With DFT (r2SCAN), we obtain for rhombohedral diiodine hexaoxide (IO3) (R-3) a magnetic moment per atom of 0.0 μB/atom.
Calculations on hexagonal Ba6InN2 (P-6m2) with DFT (r2SCAN) yield an atomic volume of 41 Å³/atom.
Calculations on tetragonal CaLa2Te4 (I-42d) with r2SCAN+rVV10 yield a ρ of 6.13 g/cm^3, an energy relative to competing phases of 19 meV per atom and a crystal binding energy relative to isolated atoms of 4.83 eV atom⁻¹.
Calculations on rhombohedral RbZn4N3 (R-3m) with DFT (r2SCAN) yield an atomic volume of 14 Å³/atom.
With DFT (r2SCAN), we obtain for orthorhombic Li3Cu2SbO6 (Fddd) an atomic volume of 10 Å³/atom.
Calculations on tetragonal RbPt2B2 (I4/mmm) with r2SCAN, for the best-conducting or the mean polarisation yield a lowest plasmon excitation energy (polarization-averaged or polarized along the best-conducting direction) of 11.93 eV.
With an optimally tuned hybrid with spin-orbit coupling, we obtain for orthorhombic Rb2ZrS3 (Cmcm) a calculated energy band gap of 3.5 eV.
Calculations on Li2AgSb (F-43m) with DFT (r2SCAN) yield a largest principal effective mass of holes of 0.21 m_e, a separation ΔE between the top valence band and the next lower band at the hole band edge of 0.00 eV, a closest approach in energy of the next band to the lowest conduction band in the vicinity of the CBM of 1.61 eV, a minimum splitting between the top two valence bands near the VBM of 0.00 eV, an abs(E_c↑ − E_c↓) of 0.00 eV and a magnitude of the exchange splitting of the valence band edge of 0.00 eV.
Calculations on orthorhombic potassium trisulfide (K2S3) (Cmc21) with r2SCAN+rVV10 yield a calculated Kane energy E_P of the lowest direct interband transition of 0.17 eV.
Calculations on monoclinic RuRhAs2 (P21/m) with DFT (r2SCAN) yield an atomic volume of 15 Å³/atom.
Experiment gives GeSe (Pnma) a band gap of 1.13 eV (single crystal, room-temperature absorption). Calculations on α-germanium selenide with r2SCAN+rVV10 yield a calculated energy band gap of 0.5 eV.
Calculations on monoclinic bismuth sulfoiodide (BiSI) (C2/m) with a calculation of effective masses (r2SCAN on r2SCAN+D3's structure, without spin-orbit coupling) yield a lightest principal electron mass of 0.22 m_e, a maximum directional electron effective mass of 0.69 m_e, a DOS effective mass of electrons m_de of 0.31 m_e, an interband spacing to the next-higher band at the electron band edge of 0.83 eV, a closest approach in energy of the next band to the lowest conduction band in the vicinity of the CBM of 0.73 eV and an average hole effective mass of 1.26 m_e.
With DFT (r2SCAN), we obtain for Li5Ca9(BO3)7F2 (P1) a formation energy per atom of -3.0 eV atom⁻¹.
Calculations on KW2O6 (Fm-3m) with PBEsol, Reuss's bound at 300 K yield a B_R (300 K, PBEsol) of 228 GPa.
Calculations on monoclinic Bi2Sb2Br3Cl (Pm) with r2SCAN+D4 yield an atomic volume of 34 Å³/atom.
Calculations on orthorhombic Na2MgSnTe4 (Pmn21) with DFT (r2SCAN) yield a smallest direct gap of the r2SCAN band structure underlying the model of 1.21 eV.
With DFT (r2SCAN), we obtain for RbNaTa2O6 (C2/m) a formation energy per atom of -2.8 eV atom⁻¹.
Calculations on triclinic Li2CuFeF6 (P1) with r2SCAN+U yield a formation energy per atom of -2.6 eV atom⁻¹.
With DFT (r2SCAN), we obtain for tetragonal K9Ca3Rh4Si4 (P4/mmm) a smallest eigenvalue of the plasma frequency tensor of 2.55 eV, an integrated solar absorptance A_sol of an optically flat surface of 40 %, a LSPR quality factor −ε′/ε″ (λ = 633 nm) of 0.96, a reflectivity at 633 nm of 54 %, a light transmittance τ_v of a layer of thickness 10 nm under daylight illumination of 69 % and a reflectance contrast between polarisations at 633 nm of 34 points.
Calculations on triclinic Cs12Zr6AsF33 (P1) with DFT (r2SCAN) (remark: without LO-TO splitting) yield a highest optical phonon frequency at Γ of 568 1/cm.
With DFT (r2SCAN), we obtain for monoclinic Na2Zn3SiAs4 (Pm) an atomic volume of 21 Å³/atom.
With Boltzmann equation in PET-MAD (on a structure that the potential relaxed and DFT didn't), we obtain for rhombohedral RbNa2Ag3P2 (R-3m) (temperature: 300) an isotropic average of the lattice thermal conductivity κ_l at 300 K from MLP-based BTE calculations of 0.80 W m⁻¹ K⁻¹, a highest principal lattice thermal conductivity at 300 K from the Peierls–Boltzmann equation with a machine-learned force field of 0.80 W m⁻¹ K⁻¹, a phonon thermal conductivity κ_ph in the direction where it is lowest, from the Boltzmann equation with an ML potential at 300 K of 0.80 W m⁻¹ K⁻¹, a max/min LTC anisotropy at 300 K (MLIP-BTE) of 1.05, a κ_L,avg (300 K, isotopically pure, BTE, MLIP) of 0.80 W m⁻¹ K⁻¹ and a mode-averaged relative phonon linewidth ⟨Γ/ω⟩ (MLFF + BTE, 300 K) of 4.7 %.
With r2SCAN+rVV10, we obtain for rhombohedral LiSc(SO4)2 (R3) a lowest zone-centre optical mode frequency of 65 1/cm and a highest Γ-point phonon frequency including LO–TO splitting of 1374 1/cm.
Calculations on tetragonal KNa2PO4 (I-42m) with DFT (r2SCAN) yield a ρ of 2.70 g/cm^3, an energy relative to competing phases of -3 meV per atom and a crystal binding energy relative to isolated atoms of 4.60 eV atom⁻¹.